First-principles data

[LDA] carbon tetrabromide (space group I-42m), P = 2 GPa: effective mass of electrons = 0.78 mₑ
[PBEsol] Ru2CoNiAl4 (space group P4mm): DOS near EF (about ±0.2 eV) = 0.593 states/eV per atom
[AM05] Ba2AuO2I (space group R-3m) (remark: doubtful: it includes the strain energy of another functional's geometry): ΔEf = -1.87 eV per atom
[MACE-MPA-0 (machine-learned potential)] CsSrP (space group P4/nmm): incompressibility = 21 GPa
[HSE06] AlB2-type CrB2 (space group P6/mmm): DOS near EF (about ±0.2 eV) = 0.160 states/eV per atom, DOS spin polarization near EF = 9.07 %, largest single-site spin moment (m_max) = 2.517 μ_B [expt.: ordered moment 0.5 μB (for Cr, in a cycloidal order, by neutron scattering, on a very thin sample)]
[r²SCAN] Ni12AlAgCu2 (space group P-1), +1.5% biaxial strain in the (010) plane: cell length a = 4.385 Å, length of lattice vector b = 6.557 Å, unit cell dimension c = 6.750 Å, density = 8.873 g/cm^3, average nearest-neighbor distance = 2.448 Å, shortest bond length from Ag to its first coordination sphere = 2.544 Å
[LDA] Mn3Ge (space group Pm-3m): net magnetic moment μ = 1.15 μB/atom [expt.: Mn3Ge (D0_22, I4/mmm): saturation moment per atom 0.23 μB (298 K, composition Mn3.4Ge)]
[PET-OMat-S (machine-learned potential)] dinickel germanide (space group P63/mmc): ΔEf = -0.28 eV per atom [expt.: Ni2Ge (Pnma): formation enthalpy -26.3 kcal/mol (298 K)]
[TASK] YCuTe2 (space group P-3m1): hole effective mass (harmonic mean over directions) = 0.301 mₑ
[rVV10] C10H7Sb3 (space group P-1), P = 3 GPa: longest C bond length in the first coordination shell = 1.434 Å, dilatation ΔV/V = -15.81 %
[r²SCAN] Ba2PdNiSb2 (space group P-6m2), +2.4% biaxial strain in the (0001) plane, other dimensions held: DOS near EF (about ±0.2 eV) = 0.704 states/eV per atom, DOS spin polarization near EF = -41.66 %, largest single-site spin moment (m_max) = 0.448 μ_B, elastic strain energy = 15.06 meV per atom, half-trace of the in-plane stress tensor (compression negative) = 3.278 GPa
[r²SCAN] WAs (space group Cmcm): average volume per atom = 15.9 A^3/atom
[r2SCAN+D4] C6H8N2O2 (space group P21/c): theoretical minimum direct band gap = 2.507 eV
[PBEsol] Ti2Ni7 (space group C2/m): ΔEf = -0.35 eV per atom
[r²SCAN] Sc4Bi3Se (space group Cmmm), P = 3 GPa: longest Sc bond length in the first coordination shell = 2.981 Å, dilatation ΔV/V = -4.013 %
[PBEsol] Ag2Cu2Al (space group Imm2), uniaxial strain ∥ [100]: -3%, transverse dimensions constant: DOS near EF (about ±0.2 eV) = 0.268 states/eV per atom, applied uniaxial stress (σ > 0 for tension) = -6.014 GPa
[PBEsol] LiSnNO (space group Pmmn): Voigt–Reuss–Hill shear modulus = 74.89 GPa, isotropic Young's modulus in the Voigt–Reuss–Hill (VRH) scheme = 184.5 GPa, Poisson's ratio from the Hill-averaged bulk and shear moduli = 0.232, isotropic aggregate VP = 5.951 km s⁻¹, S-wave velocity of the polycrystalline material = 3.517 km s⁻¹
[rev-vdW-DF2] scandium digermanide (space group Cmcm), biaxially strained by -2.4% in the (001) plane, cell otherwise fixed: theoretical band gap = 0.00 eV [expt.: unstrained ScGe2 (Cmcm): band gap 0 eV (a metal, no gap)]
[PET-OMat-S (machine-learned potential)] ZrRhPdAg (space group Pmmm), in the ZrRhPdCu lattice: Voigt–Reuss–Hill shear modulus = 94.37 GPa, isotropic Young's modulus in the Voigt–Reuss–Hill (VRH) scheme = 249.4 GPa, Poisson's ratio from the Hill-averaged bulk and shear moduli = 0.322, isotropic aggregate VP = 5.701 km s⁻¹, S-wave velocity of the polycrystalline material = 2.924 km s⁻¹, Debye characteristic temperature from elastic data = 392.2 K
[LDA] Y3CuO (space group P4/mbm): DOS near EF (about ±0.2 eV) = 0.746 states/eV per atom, Voigt–Reuss–Hill shear modulus = 50.02 GPa, isotropic Young's modulus in the Voigt–Reuss–Hill (VRH) scheme = 127.9 GPa, stiffness matrix element C11 = 164.0 GPa, stiffness matrix element C12 = 66.08 GPa, stiffness matrix element C13 = 57.75 GPa
[r²SCAN] cesium dibromoiodide (space group P63/mmc): ΔEf = -1.22 eV per atom
[r²SCAN] Cu2PbS2Te (space group Imm2), P = 1.5 GPa (remark: doubtful: it relaxed to a cell whose proportions differ from the given one's by over 8%): average volume per atom = 23.1 A^3/atom
[LDA] Si (space group C2/m), +3.6% biaxial strain in the (010) plane: average volume per atom = 21.5 A^3/atom [expt.: unstrained Si (Fd-3m): volume 20.02 Å³/atom (diffraction)]
[r²SCAN] Rb2SnH5F (space group I4mm), +0.75% [100] uniaxial strain: energy at which optical absorption first reaches 10 per micrometre = 4.994 eV, power reflection coefficient at 589 nm = 7.282 %, 589 nm refractive index = 1.739, imaginary refractive index (589 nm) = 0.000, 193 nm refractive index = 2.243, imaginary refractive index (193 nm) = 0.806